TaV2N (space group C2/m, no. 12) by GGA-PBEsol => K0 252 GPa
Ba4ZnCd (space group Cmmm, no. 65) by HSE => lowest zone-centre optic mode frequency (negative when imaginary) 41.91 cm^-1
Ga3AlP3Sb (space group Amm2, no. 38), same cell size and shape as Ga3AlAs3Sb by r²SCAN => lowest zone-centre optic mode frequency (negative when imaginary) 64.76 cm^-1
ScOCl (space group Pmmn) by r2SCAN+D3(BJ) => ρ 2.897 g/cm³, mean nearest-neighbour distance 2.218 Å, cell length a 3.465 Å, cell parameter along the b axis 3.956 Å, unit-cell parameter c 8.061 Å, average Sc-site bond length (4 nearest neighbors) 2.109 Å; vs expt.: a = 3.466 Å (single crystal, 295 K, single-crystal X-ray diffraction, on the paper's own axes)
Zr2N2O (space group I4/mmm) by GGA-PBEsol (remark: doubtful: two programs disagree under PBEsol) => calculated electronic band gap 1.53 eV
LaNiAuGa (space group R3m, no. 160) by SevenNet-0 (machine-learned potential) => Hill-averaged shear modulus GH 26.35 GPa, Hill Young's modulus EH 72.38 GPa, elastic modulus C11 141.3 GPa, elastic modulus C12 87.00 GPa, elastic modulus C13 75.79 GPa, elastic modulus C33 110.9 GPa
double perovskite MgLa2GeO6, uniaxial strain ∥ [11-20]: +3%, transverse dimensions constant by r²SCAN => lowest zone-centre optic mode frequency (negative when imaginary) 54.19 cm^-1, average high-frequency dielectric constant 4.377, long-wavelength refractive index n∞ averaged over polarisation directions 2.092
BaBi2S4 (space group R-3m) by rVV10 => formation energy -0.97 eV atom⁻¹
HRhS2 (space group Pmn21, no. 31), under biaxial strain of +2% in the (010) plane, other dimensions fixed by rVV10 => lowest zone-centre optic mode frequency (negative when imaginary) 88.52 cm^-1
BaCuZn2Ga (space group Imm2, no. 44) by HSE => calculated electronic band gap 0.00 eV
TiOsIrIn (space group F-43m) by PET-OMAD-S (machine-learned potential) => K0 226 GPa
PdPtSi2 (space group Pmc21, no. 26) by BEEF-vdW => calculated electronic band gap 0.00 eV
HfTiMo6 (space group Cmmm, no. 65) by GGA-PBEsol (remark: without LO-TO splitting) => highest Γ-point phonon frequency 289 cm^-1
CsIrTe2 (space group R-3m, no. 166) by r2SCAN+D3(BJ)-ATM => volume 30.5 A^3/atom
LiMg3Zn6Al2 (space group R3m, no. 160) by MACE-MPA-0 (machine-learned potential) => speed of sound (shear waves, polycrystal) 2.692 km/s, Debye temperature from elastic constants 347.0 K
LaNiAl (space group C2/m) by MS-PBEl => density of electronic states g(E) within roughly 0.2 eV on either side of the Fermi level 0.485 states/eV per atom